1. CdHg2Se2Te (110) surface (Cmc21, no. 36), 6.6 Å thick film: sX-LDA ionization energy 6.10 eV
2. CoTeBr (C2/m), sheet, 2 layers: LDA ionization energy 5.13 eV
3. GeTe (001) surface (P4/m, no. 83), 9.9 Å thick film: LDA ionization energy 5.16 eV
4. Nb3TeCl7, point defect v_Cl⁰ (site 3 of 3) in a sheet, supercell size: 33 atoms: HSE12 (remark: doubtful) ionization energy 5.79 eV
5. BaCuBi (I41md), (110) surface, 5.0 Å film: r2SCAN ionization energy 3.49 eV
6. YSc2N3 (100) surface (P21/m, no. 11), 11.3 Å thick film: HSE06 ionization energy 3.40 eV
7. WMoS4 (Cmm2, no. 35), freestanding sheet, 4 ML: r2SCAN+D3(BJ) ionization energy 5.43 eV
8. KNaSmNbO5 (100) surface (P4/nmm, no. 129), 5.6 Å thick film: r2SCAN ionization energy 4.16 eV
9. CaSnO3 (Cmcm), (110) surface, 12.0 Å film: r2SCAN+D3(BJ)-ATM ionization energy 5.84 eV; vs observed: CaSnO3 (Pnma): ionisation energy = 8.305 eV (film, 12 nm, in situ UPS)
10. Mg2CdS2Se (100) surface (Cmc21, no. 36), 12.3 Å thick film: LDA ionization energy 6.20 eV
11. B2S2O9 (C2, no. 5), freestanding sheet, thickness 1 layer: HSE06+D3 ionization energy 11.01 eV
12. Fe2P2O7 (010) surface (C2/m, no. 12), 11.9 Å thick film: r2SCAN (remark: doubtful: the cells may differ in a second way, such as a distortion that only some of them made, so their differences needn't come from the stated change) ionization energy 4.11 eV
13. Cd3Zn2Te5 (010) surface (Cm, no. 8), 6.7 Å thick film: r2SCAN ionization energy 5.49 eV
14. MnSn2O2Cl2 (C2/m, no. 12), freestanding sheet, 2 ML: LDA (remark: not the ground state) ionization energy 4.93 eV
15. FrCdP (100) surface (P4/nmm, no. 129), 6.7 Å thick film: r2SCAN ionization energy 3.16 eV
16. CuAlSeTe (010) surface (Cc, no. 9), 16.3 Å thick film: HSE06 ionization energy 5.81 eV
17. YClBr2 (C2/m), sheet, 3 layers: HSE06+D3(BJ) ionization energy 8.29 eV
18. CaZnOS (11-20) surface (P63mc, no. 186), 7.5 Å thick film: PBEsol ionization energy 5.25 eV
19. HfSnS3Se (110) surface (Imm2, no. 44), 5.2 Å thick film: LDA ionization energy 5.81 eV
20. HfSn3S5Se3 (Pm, no. 6), freestanding sheet, thickness 1 layer: SCAN+rVV10 ionization energy 6.32 eV
21. Ag2ClBr (Fmm2), (010) surface, 17.7 Å film: MGGAC ionization energy 6.54 eV
22. Ba2CN2Br2 (C2/m), (010) surface, 11.5 Å film: HSE06 ionization energy 5.28 eV
23. TlHfS2F (010) surface (P21/m, no. 11), 12.7 Å thick film: HSE06 ionization energy 6.09 eV
24. BaWN3 (010) surface (C2/m, no. 12), 5.8 Å thick film: TASK ionization energy 2.19 eV
25. BiSeI (P21/m, no. 11), freestanding sheet, 3 ML: LDA ionization energy 6.19 eV; vs observed: BiSeI (Pnma): ionisation energy = 6.3 eV (approximate, BiOI contamination on sample surface)
26. NaSrBi, (10-10) surface slab, ~7 Å thick, indexed on the ordered crystal's axes, outermost Sr replaced by Ba: HSE06 ionization energy 2.93 eV
27. Pb3Sn2SeTe4 (110) surface (I4/mmm, no. 139), 9.5 Å thick film: PBEsol ionization energy 4.24 eV
28. RbIO3 (100) surface (Pmn21, no. 31), 12.6 Å thick film: MS1 ionization energy 6.01 eV
29. InGaAs2 (100) surface (P-4m2, no. 115), 14.5 Å thick film: r2SCAN ionization energy 5.01 eV
30. MnSb2O6 (P-31m), (11-20) surface, 10.4 Å film: r2SCAN ionization energy 6.25 eV
31. SiS2, freestanding sheet: HSE06 ionization energy 7.07 eV
32. MgCd2ZnO4 (C2/m), (010) surface, 6.3 Å film: HISS ionization energy 5.99 eV